Calculated properties

Compound, Symmetry, System, Method, Average volume per atom [Å3/atom], measured
Sr3Ca3CoCu2Al3, Cm, at 0.5 GPa, r2SCAN+rVV10, 29.8, -
delafossite silver gallate, R-3m, at p = 2.5 GPa, HSE06, 11.9, "AgGaO2 (Pna21) at ambient pressure: volume 13.59 Å³/atom (293 K, diffraction)"